When niobium monochloride [P63/m] is calculated with r²SCAN+rVV10, the volumetric mass density is 4.68 g/cm3, the energy relative to competing phases is 294 meV/atom, the cohesive energy (E_coh) is 4.89 eV/atom and the total DOS at the Fermi energy is 0.22 per eV per atom.

When NaB2AsO6 [P-31c] is calculated with r2SCAN, the volumetric mass density is 3.64 g/cm3, the energy relative to competing phases is 34 meV/atom and the cohesive energy (E_coh) is 5.41 eV/atom.

We ran r²SCAN+rVV10 on Cs4MoO4(O2) [C2] and found that its formation energy per atom is -1.86 eV/atom.

We ran r2SCAN on TiNi4P2 [P42/mnm] and found that its formation energy per atom is -0.72 eV/atom.

We ran HSE06 on NiFe5O8 [R-3m] and found that its electronic band gap at the HSE06 level is 0.80 eV.

When NiUO4 [I-4m2] is calculated with r²SCAN+U, the volumetric mass density is 7.19 g/cm3 and the energy relative to competing phases is 72 meV/atom.

When Ag2MnO3 [C2/m] is calculated with PBE, the total magnetic moment per atom is 0.00 Bohr magnetons per atom.

We ran r2SCAN on Cu2FeSiS4 [P-4m2] and found that its calculated band gap Eg is 0.00 eV.

We ran r2SCAN on CsLi3(N3)4 [C2] and found that its optical dielectric constant is 2.50, its wavenumber of the lowest optical phonon at the Γ point is 19 cm⁻¹ and its wavenumber of the highest vibrational mode at the Brillouin zone center with TO–LO splitting is 2254 cm⁻¹.

When L10 TiGa [P4/mmm] is calculated with r2SCAN, the mean atomic volume is 15.4 Å³/atom.

We ran r2SCAN on lithium monoarsenide [P21/c] and found that its formation energy per atom is -0.57 eV/atom.

We ran r²SCAN+rVV10 on Ba2MgCd3Bi4 [P4/nmm] and found that its total magnetic moment per atom is 0.00 Bohr magnetons per atom.

We ran r2SCAN on MnFeC [P2/m] and found that its volumetric mass density is 6.89 g/cm3, its energy relative to competing phases is 83 meV/atom, its cohesive energy (E_coh) is 5.13 eV/atom and its total DOS at the Fermi energy is 0.43 per eV per atom.

When barium thorium oxide [R3c] is calculated with r2SCAN, the volumetric mass density is 7.53 g/cm3 and the cohesive energy (E_coh) is 6.90 eV/atom. Experimentally, BaThO3 (phase not stated) has a density of 7.66 g/cm³ (given as specific gravity).

When Lu2GeWO8 [I-4] is calculated with HSE06, the calculated band gap Eg is 4.66 eV.

We ran r²SCAN+rVV10 on NaBe2(BO3)Cl2 [R32] and found that its mean atomic volume is 14.7 Å³/atom.

We ran r²SCAN+rVV10 on copper selenophosphate [Pmn21] and found that its mean atomic volume is 20.1 Å³/atom. When it is measured, the volume is 20.39 Å³/atom (diffraction).

We ran r2SCAN on AgBiO2 [C2/c] and found that its mean atomic volume is 19.1 Å³/atom.

When Cu2BeS2 [P-4m2] is calculated with HSE06, the formation energy per atom is -0.49 eV/atom.

We ran PBEsol+DMFT at 600 K, paramagnetic on FeGa2 [I-42d] (double counting: following, kelvin: 600) and found that its Eg (DMFT, paramagnetic) is 0.0 eV, its ratio of the DMFT effective mass to the band mass is 1.7, its Sommerfeld parameter γ per f.u. in dynamical mean-field theory (DMFT) is 0.50 mJ/(mol K²), its largest long-time local moment (z component, paramagnetic DMFT) is 0.3 μB and its maximum DMFT instantaneous local moment √⟨m_z²⟩ is 1.82 μB.

We ran r2SCAN on SmMn6Ge6 [P6/mmm] and found that its formation energy per atom is -0.27 eV/atom.

When LiZn2AlTe4 [I-4] is calculated with r²SCAN+rVV10, the volumetric mass density is 4.90 g/cm3 and the cohesive energy (E_coh) is 3.01 eV/atom.

We ran HSE06 on KCuS [Pnma] and found that its calculated smallest valence-to-conduction band separation at the same k-point is 2.79 eV.

When EuNbVB6 [P6mm] is calculated with r2SCAN, the formation energy per atom is -0.64 eV/atom.

When K2Ge2O5 [R3] is calculated with r2SCAN, the mean atomic volume is 18.1 Å³/atom.

When Cs2Be2O3 [I213] is calculated with HSE06, the mean atomic volume is 18.6 Å³/atom.

When LaThPS3 [P21/m] is calculated with r2SCAN, the mean atomic volume is 22.4 Å³/atom.

When SrPdF4 [I4/mcm] is calculated with r2SCAN, the F2 release energy is 4.30 eV per molecule and the relative mass loss Δm/m0 for the first F2 release step is 14.1 %.

We ran r2SCAN on CsRbAt2 [R-3m] and found that its volumetric mass density is 4.53 g/cm3 and its energy relative to competing phases is 4 meV/atom.

We ran r²SCAN+U+rVV10 on Tl3Fe2Cl9 [P-3m1] and found that its volumetric mass density is 5.04 g/cm3 and its energy relative to competing phases is 16 meV/atom.

When ZnGa2SnAs4 [I-4] is calculated with r2SCAN, the volumetric mass density is 5.40 g/cm3, the energy relative to competing phases is 3 meV/atom and the cohesive energy (E_coh) is 3.09 eV/atom.

We ran HSE06 on manganous chloride [Pnnm] and found that its maximum local moment m_max is 4.49 μB, its saturation magnetization is 0.00 T and its ferromagnetic stabilization energy relative to the lowest competing magnetic order is -33 meV per magnetic atom.